First-principles data

LAK predicts that NbPb2ScO6 [Amm2] has an electron effective mass of 0.94 electron masses.
PBE gives nickel monoaluminide [R-3m] (+1.6% biaxial strain in the (0001) plane) a strain normal to the (0001) plane of -0.812 %.
EAM (force field) gives L12 AuAg3 a shear modulus (Hill average) of 34.29 GPa, a Young's modulus (Hill average) of 93.40 GPa, an elastic constant C11 of 137.2 GPa, an elastic constant C12 of 100.6 GPa, an elastic constant C44 of 52.18 GPa and a Poisson's ratio (Hill average) of 0.362.
PBEsol gives CuCoFe2 [Pmmm] (remark: doubtful) a spin polarisation near the Fermi level of -38.70 %.
r2SCAN predicts that Ge3SSeTe [P3m1] has a volume of 24.1 Å³ per atom.
PW91 predicts that NiCoFe2 [P4/mmm] (+1% biaxial strain in the (001) plane, other dimensions held) has a density of states within about 0.2 eV of the Fermi level of 1.051 states/eV per atom, a mean Fermi velocity of 2.946 10⁵ m/s, a spin polarisation near the Fermi level of -71.27 % and a largest spin moment on one atom of 2.690 μB.
PBE gives Al9Ru2 [P2_1/c] a density of 4.071 g/cm³, a mean distance to the nearest neighbour of 2.523 Å, a lattice constant a of 6.339 Å, a lattice constant b of 6.518 Å, a lattice constant c of 8.831 Å and a β of the conventional cell of 95.82 °.
PBE gives Pt7TiSi5Ge3 [Pm] a formation energy of -0.54 eV per atom.
LDA predicts that Au [Fm-3m] has an elastic constant C44 of 37.79 GPa, a Poisson's ratio (Hill average) of 0.438, a longitudinal speed of sound in a polycrystal of 3.408 km/s, a transverse speed of sound in a polycrystal of 1.129 km/s and an elastic Debye temperature of 150.1 K. In experiments on it, the C44 is 42 GPa (fcc), the Poisson's ratio is 0.44 (annealed), the longitudinal speed of sound is 3240 m/s (293 K, hard drawn), the transverse speed of sound is 1200 m/s (293 K, hard drawn) and the Debye temperature is 170 K (fcc).
rev-vdW-DF2 predicts that HfSnO3 [R-3] (+3% biaxial strain in the (0001) plane) has a volume of 17.6 Å³ per atom.
r2SCAN gives W2SSe3 [Pmn2_1] (remark: doubtful) an electron effective mass of 0.46 electron masses.
r2SCAN predicts that a nanosheet of vanadium diselenide (on the lattice of VS2) has a calculated band gap of 0.00 eV.
PBE gives Co7Zr4Ge6 [Im-3m] (-1.5% uniaxial strain along [001]) a density of 8.281 g/cm³, a mean distance to the nearest neighbour of 2.508 Å, a shortest distance from Ge to its first shell of neighbours of 2.413 Å, a longest distance from Ge to its first shell of neighbours of 2.866 Å and a mean transverse strain of 0.435 %.
r2SCAN gives CsH2PO4 [P21] a calculated smallest direct gap of 5.790 eV.
r2SCAN gives Cr2NaS4 [P2/m] a formation energy of -1.07 eV per atom.
PBEsol predicts that InAlN2 [P3m1] has a formation energy of -0.66 eV per atom.
PBEsol predicts that SnGe8Si [Cm] (+3% biaxial strain in the (001) plane) has a volume of 24.5 Å³ per atom.
PW91 gives Ru3Ta3Nb2 [R-3m] (at 6 GPa) a volume of 16.5 Å³ per atom.
AM05 gives Tl2Te5 [I4/m] a volume of 35.1 Å³ per atom.
WC gives hexagonal FeGe [P6/mmm] (+1.2% shear strain between [0001] and [1-100]) a magnetic moment of 0.64 μB per atom. Measurements on unstrained FeGe (cubic B20, P213) find a saturation moment per atom of 0.5 μB.
PBE predicts that MoV2TaSe6 [R3] (+0.75% biaxial strain in the (0001) plane) (remark: doubtful) has a lattice constant a of 6.385 Å, a lattice constant c of 17.46 Å, a density of 6.891 g/cm³, a mean distance to the nearest neighbour of 2.553 Å, a shortest distance from V to its first shell of neighbours of 2.538 Å and a longest distance from V to its first shell of neighbours of 2.877 Å.
PBEsol+D3(BJ) predicts that lithium metathiogermanate [Cc] (remark: doubtful) has an electron effective mass of 1.24 electron masses.
PET-OMat-S (machine-learned potential) predicts that half-Heusler yttrium platinum antimonide (+2% biaxial strain in the (001) plane, other dimensions held) has a lowest optical phonon at the zone centre (negative if imaginary) of 108.9 cm⁻¹.
PBE+D3(BJ) gives cotunnite-type barium hydride (remark: doubtful: it includes the strain energy of another functional's geometry) a formation energy of -0.56 eV per atom. Measurements on BaH2 (Pnma) find a formation enthalpy of -177 kJ/mol (298 K).